PBEsol run on NiPt (No. 187) finished: total magnetic moment per atom = 0.53 μB per atom; vs experimental value: Ni0.5Pt0.5 (alloy, Fm-3m): saturation moment per atom = 0.22 μB (average moment per atom)
PBE run on NiPSeS2, free-standing 2D crystal (remark: not the ground state) finished: total magnetic moment per atom = 0.38 μB per atom
LDA run on CsCl-type FeCo, (110) face, d_slab = 4.0 Å finished: total magnetic moment per atom = 2.31 μB per atom
PBE run on MnVO4 (No. 65) finished: total magnetic moment per atom = 0.63 μB per atom
r2SCAN run on PtNi3 (No. 12), (100) face, d_slab = 8.5 Å finished: total magnetic moment per atom = 0.77 μB per atom
PBE run on CrFe4B2Si (No. 140) finished: total magnetic moment per atom = 0.77 μB per atom
LDA run on L10 FePt (P4/mmm), (110) surface, 7.6 Å film finished: total magnetic moment per atom = 1.62 μB per atom
LDA run on ScVTe10 (Amm2), sheet, 1 layer finished: total magnetic moment per atom = 0.05 μB per atom
r2SCAN run on D019 MoCo3, (0001) face, d_slab = 8.2 Å (remark: doubtful) finished: total magnetic moment per atom = 0.58 μB per atom
WC run on CoCu2 (No. 164), (0001) face, d_slab = 12.7 Å finished: total magnetic moment per atom = 0.53 μB per atom
PBEsol run on MnNiTe2 (No. 164), (10-10) face, d_slab = 10.4 Å finished: total magnetic moment per atom = 0.83 μB per atom
PBE run on Ni, (001) face, d_slab = 3.5 Å finished: total magnetic moment per atom = 0.71 μB per atom
PBEsol run on FeNbO4 (Cmmm), (010) surface, 10.1 Å film (remark: not the ground state) finished: total magnetic moment per atom = 0.79 μB per atom
r2SCAN run on Co4AlSiO8 (F-43m) finished: total magnetic moment per atom = 0.93 μB per atom
r2SCAN+rVV10 run on CdI2-type FeBr2 (P-3m1) finished: total magnetic moment per atom = 1.33 μB per atom; vs experimental value: saturation moment per atom = 1.416 μB (in a saturating field, 4.2 K, magnetization above the metamagnetic transition at 3.15 T)
PBEsol run on Co (No. 225), (110) face, d_slab = 20.0 Å finished: total magnetic moment per atom = 1.67 μB per atom
PBE run on CoAl, (110)-oriented slab, ~8 Å thick, outermost Al replaced by Pt finished: total magnetic moment per atom = 0.76 μB per atom
PBEsol run on NaCoO2 (No. 59), (010) face, d_slab = 8.6 Å finished: total magnetic moment per atom = 0.25 μB per atom
PBE run on L10 NiFe (P4/mmm) finished: total magnetic moment per atom = 1.63 μB per atom; vs experimental value: Fe0.5Ni0.5 (alloy, Fm-3m): saturation moment per atom = 1.69 μB (experimental value quoted from Swartzendruber et al.)
AM05 run on MnCoPdNi (Pmm2), (110) surface, 8.6 Å film finished: total magnetic moment per atom = 1.60 μB per atom
LDA run on CaCo2As2 (No. 139), (101) face, d_slab = 7.4 Å finished: total magnetic moment per atom = 0.00 μB per atom
PBEsol run on MnSe2 (No. 205) (remark: not the ground state) finished: total magnetic moment per atom = 0.34 μB per atom; vs experimental value: MnSe2 (P-3m1): saturation moment per atom = 1.3 μB (monolayer, film, approximate, MBE-grown on GaSe-seeded GaAs)
PBEsol run on BaSrFe4P3Br3 (No. 38) finished: total magnetic moment per atom = 0.83 μB per atom
HSE06 run on CrF2 (No. 14), (010) face, d_slab = 9.3 Å finished: total magnetic moment per atom = 1.33 μB per atom